Simulation summary

When BiSe (Fm-3m) is measured, the volume is 26.87 Å³/atom (diffraction). Within HSE06+D3, BiSe (R-3m) is found to have a volume of 26.1 Å³/atom.

hexagonal LiIrMo₃O₈ (#186) was studied in r2SCAN+U, where its shear modulus equals 94 GPa and its Young's modulus equals 243 GPa.

Within r2SCAN meta-GGA, rock-salt ScSe (Fm-3m) is found to have a resistivity at 300 K of a square wire 8 nm wide in r2SCAN of 62.6 μΩ cm.

Within r2SCAN meta-GGA, Cu2MgIn2S5 (Cm) is found to have a lattice thermal conductivity along a at 300 K by the Boltzmann equation in r2SCAN of 5.11 W/(m K), a lattice thermal conductivity along b at 300 K by the Boltzmann equation in r2SCAN of 6.24 W/(m K), a lattice thermal conductivity along c at 300 K by the Boltzmann equation in r2SCAN of 5.23 W/(m K), a free path beyond which half of the heat is carried at 300 K by the Boltzmann equation in r2SCAN of 145.7 nm, a mean lattice thermal conductivity with one isotope of each element at 300 K by the Boltzmann equation in r2SCAN of 5.55 W/(m K) and a share of the heat-carrying phonons' scattering that is by four-phonon collisions at 300 K by the Boltzmann equation in r2SCAN of 17.4 %.

Within r2SCAN meta-GGA, triclinic Mg₇Be₅Si₆O₂₄ (#1) is found to have a density of 2.83 g/cm³, an energy above competing phases of 42 meV/atom and a cohesive energy of 6.02 eV/atom.

molybdic anhydride-II was studied in r2SCAN+U, at 0 K, by one route, where its spontaneous polarisation equals 0 μC/cm².

The (001) surface of Mg4VO5 (I4/mmm) was studied in r2SCAN+U, where its surface energy equals 1.10 J/m2.

SiP4SeCl2 (P-1) was studied in r2SCAN+rVV10, where its density equals 2.54 g/cm³, its energy above competing phases equals 28 meV/atom and its cohesive energy equals 3.58 eV/atom.

Within r2SCAN meta-GGA, ErHg (Pm-3m) (remark: 4f levels left out) is found to have a calculated band gap of 0.00 eV.

monoclinic divanadium pentoxide (V₂O₅) (#12) was studied in r2SCAN+rVV10, where its net moment equals 0.00 μB/atom.

Within r2SCAN+rVV10, tetragonal Be₄AsTe₃ (#121) is found to have a volume of 20.8 Å³/atom.

Within r2SCAN with the gap of HSE06, with independent particles, rhombohedral LiCu₃Re₆Te₃Se₆S₂ (#167) is found to have a highest principal refractive index at 1310 nm of 3.31.

orthorhombic Ba₂Pt₂Ag (#71) was studied in anisotropic Eliashberg theory in r2SCAN, where its superconducting temperature by anisotropic Eliashberg theory in r2SCAN equals 0.0 K.

Within r2SCAN meta-GGA, orthorhombic K₄Ga₃AlO₈ (#29) is found to have a calculated band gap of 4.10 eV.

tetragonal Fe₃Co₄ (#123) was studied in r2SCAN meta-GGA, where its volume equals 11.4 Å³/atom.

Within r2SCAN+rVV10, harmonic, NaAgI2 (R-3m) (element: Ag) is found to have a root-mean-square displacement of Ag along one axis at 298 K by r2SCAN of 0.193 Å.

Within TASK, monoclinic InGa₂Se₄ (#9) is found to have a calculated excess of the least direct gap over the band gap in TASK of 0.04 eV.

Within r2SCAN meta-GGA, orthorhombic Zn₃Ta₂Se₃ (#26) is found to have a volume of 21.4 Å³/atom.

Measurements on Cu (Fm-3m) find a linear thermal expansion coefficient of 17.7 10⁻⁶/K (fcc, 293 to 573 K) and a Grüneisen parameter of 2.02. copper (Cu) was studied in r2SCAN, quasi-harmonic to first order, where its mean linear thermal expansion at 300 K by r2SCAN equals 14.7 10⁻⁶/K, its mean linear thermal expansion from 300 to 1000 K by r2SCAN equals 15.4 10⁻⁶/K, its mean Grüneisen parameter at 300 K by r2SCAN equals 2.05 and its thermal pressure coefficient at 300 K by r2SCAN equals 7.02 MPa/K.

Within r2SCAN meta-GGA, the (331) face of cubic ordered W₀.₅Mo₀.₅Tc (#225) is found to have a surface energy of 2.99 J/m2.

hexagonal Sc₄SiB₄S (#187) was studied in r2SCAN meta-GGA, where its shear modulus equals 119 GPa and its Young's modulus equals 280 GPa.

tetragonal Sr₄Au₂BiSb (#123) was studied in HSE06 hybrid DFT, where its calculated least direct gap equals 0.68 eV.

Within HSE06, of the electrons alone, at long wavelengths, monoclinic BaMg₂Ga₂N₄ (#8) is found to have a birefringence of 0.040 and a refractive index of 2.339.

The (101) surface of Hf3Au4Sn4 (I-42m) was studied in r2SCAN meta-GGA, where its ionization energy equals 4.49 eV.

RbZr5N6 (P-3m1) was studied in r2SCAN meta-GGA, where its phonon-limited resistivity at 300 K equals 69.5 μΩ cm.

Within HSE06 hybrid DFT, WRe2Te4 (P-1) is found to have a calculated band gap of 1.02 eV.

rhombohedral ThSn₆Ru₄Te₆ (#148) was studied in DD-RSH-CAM with spin-orbit coupling, where its calculated excess of the least direct gap over the band gap by DD-RSH-CAM equals 0.44 eV.

Within an optimally tuned hybrid with spin-orbit coupling, tetragonal Cu₂ZnBr₄ (#121) is found to have a calculated band gap of 3.77 eV.

MnV5O12 (Pm) was studied in r2SCANh, where its net moment equals 0.44 μB/atom.

Within r2SCAN meta-GGA, monoclinic Cs₄AgPO₄ (#14) is found to have a net moment of 0.00 μB/atom.

Within r2SCAN meta-GGA, Mg3Ge2 (R-3c) is found to have an energy of formation of -0.21 eV/atom.

Within HSE06 hybrid DFT, Ba3LaBi3 (R3c) is found to have a calculated least direct gap of 1.02 eV, a density of 6.83 g/cm³ and an energy above competing phases of -26 meV/atom.